Computed values

Formula  Symmetry  System  Method  Remark  Result  experiment
zircon-type hafnium silicate  -  +4.5% shear strain between [110] and [001]  LDA  -  calculated E_gap 5.09 eV  unstrained HfSiO4 (amorphous): band gap = 6.0 eV
tetragonal GaInPd₂  P4/mmm  -  LDA  -  mean density of states in a window of roughly ±0.2 eV centred on E_F 0.372 states/eV per atom; Fermi-surface average of v_F 7.699 10⁵ m/s  -
tetragonal TiTa₂V₃C₆  P4mm  -  PBEsol+DMFT  -  largest long-lived d-shell local moment in the paramagnetic state 0.207 Bohr magnetons; max. instantaneous d moment 1.759 Bohr magnetons; mass enhancement factor 1.184  -
YTiPt4Al2  P-6m2  on the lattice of YScPt4Al2  r2SCAN  -  mean density of states in a window of roughly ±0.2 eV centred on E_F 0.618 states/eV per atom  -
Ba2SrMg  F-43m  -  PBEsol  -  product of resistivity and electron mean free path, averaged over directions 32.70 10⁻¹⁶ Ω m²; Poisson's ratio ν_H in the Hill approximation 0.221; polycrystalline P-wave velocity 2.502 km s⁻¹; transverse wave speed c_T in a polycrystalline solid 1.496 km s⁻¹; Θ_D (elastic) 140.0 K  -
wurtzite-kesterite silver zinc tin sulfide  -  -  HSE06  -  mean interatomic distance between tin and its 4 nearest neighbouring atoms 2.409 angstrom  -
titanium nitride  -  +1.5% biaxial strain in the (001) plane  PBEsol  -  phonon-limited basal-plane resistivity at 300 K 17.90 μΩ·cm; c-axis electron-phonon resistivity at 300 K 13.88 μΩ·cm; λ 0.735; electron mean free path at 300 K 3.832 nm  unstrained TiN (fcc, Fm-3m): resistivity = 21.7 μΩ cm (293 K); unstrained TiN (rock-salt, Fm-3m): resistivity = 25 μΩ cm
Ba3SeO6  R-3  -  HSE06+BSE  -  binding energy of the first direct exciton 1.105 eV; n at 589 nm including e–h interaction 2.021  -
trigonal Al₂CuAg₃  P3m1  -  PBEsol  -  bulk elastic modulus 111 GPa  -
cubic Ag₅Sr  F4̄3m  at 2 GPa  r2SCAN+D3(BJ)+SOC  -  volume 19.8 Å^3/atom  Ag5Sr (P6/mmm) at ambient pressure: volume = 21.29 Å³/atom (diffraction)
orthorhombic ZnPt₅  Cmmm  -  MACE-MPA-0 (machine-learned potential)  -  softest optical mode frequency at q = 0 (negative if unstable) 80.80 1/cm  -
TaAuCu  P-6m2  -  EAM (force field)  without LO-TO splitting  ω_max(Γ) 172 1/cm  -